Simulation summary

At the PBE0 level, Sr5Ca2Hf7(BO3)14 [P-1] shows a calculated band gap of 7.8 eV. At the r2SCAN+U level, triclinic Cu3NiO4 [No. 2] shows a largest atomic moment of 1.64 μB and a magnetisation of 0.00 T. According to r2SCAN, tetragonal La4NiTi2N7 [No. 107] has an energy of formation of -1.5 eV/atom. According to r2SCAN, tetragonal Ag2CrSi [No. 129] has a volume of 15 Å³/atom. According to r2SCAN+rVV10 with independent particles and HSE06's gap, at long wavelengths, rhombohedral CaCd7Al4As4S8 [No. 160] (gap: HSE06, wavelength: 589, thickness: 500) has a long-wave refractive index by independent particles of 2.47 and a long-wave birefringence by independent particles of 0.034. According to r2SCAN+rVV10, monoclinic TeSeO4 [No. 9] has an energy of formation of -0.9 eV/atom. According to r2SCAN+U, trigonal Li3Co2CrO6 [No. 164] has a net moment of 0.0 μB/atom. At the diffusion Monte Carlo on cohesion (with LDA's fixed nodes, against r2SCAN+rVV10) level, AlSCl7 [Pc] shows a correction by diffusion Monte Carlo to the cohesive energy of -0.08 eV per atom. According to r2SCAN+U, Mn5CrO6 [P42/mmc] has a largest atomic moment of 3.97 μB, a magnetisation of 0.00 T and a lead of parallel spins over the best other order of -202 meV per magnetic atom. According to HSE06, tetragonal Fe2SiO4 (iron orthosilicate) [No. 122] has a calculated band gap of 2.9 eV. According to r2SCAN, orthorhombic Fe2Co2B [No. 38] has a volume of 10 Å³/atom. At the DD-r2SCANH with spin-orbit coupling level, Mg2NbN3 [I4/m] shows a calculated band gap of 4.2 eV. At the r2SCAN level, monoclinic MnAu6Zn [No. 12] (remark: the magnetic order is undecided) shows a net moment of 0.5 μB/atom. At the r2SCAN level, the (111) surface of Hf2Se3 [Fddd] shows a surface energy of 0.6 J/m2. According to r2SCAN, triclinic B22C7 [No. 1] has a bulk modulus of 255 GPa. According to r2SCAN+U+rVV10, orthorhombic BiFe3O6 [No. 33] has a largest atomic moment of 3.88 μB, a magnetisation of 0.00 T and a lead of parallel spins over the best other order of -153 meV per magnetic atom. According to r2SCAN, monoclinic ScRu3Ge [No. 11] has a density of 9.20 g/cm³, an energy above competing phases of 106 meV/atom, a cohesive energy of 5.76 eV/atom and a states at Fermi level of 0.75 per eV per atom. At the r2SCAN level, ZnAl2Se4 [Fd-3m] shows a volume of 21 Å³/atom. In experiments on ZnAl2Se4 (I-4), the volume is 23.58 Å³/atom (diffraction). According to r2SCAN+rVV10, monoclinic Bi3SbTe6 [No. 6] has a net moment of 0.0 μB/atom. According to r2SCAN+U, orthorhombic Cr2Si5O12 [No. 65] has an energy of formation of -2.8 eV/atom. At the r2SCAN level, trigonal CaCl2F12 [No. 147] shows a net moment of 0.0 μB/atom. At the r2SCAN+rVV10 level, YMg3AsP2 [P21/m] shows a volume of 21 Å³/atom. According to r2SCAN, orthorhombic SiO2 (silica) [No. 72] has an energy of formation of -3.0 eV/atom. Experiment gives SiO2 (P3121) a formation enthalpy of -910.9 kJ/mol (298 K, Kubaschewski thermochemical tables). According to r2SCAN, triclinic Mo3Ge2 [No. 2] has a volume of 16 Å³/atom.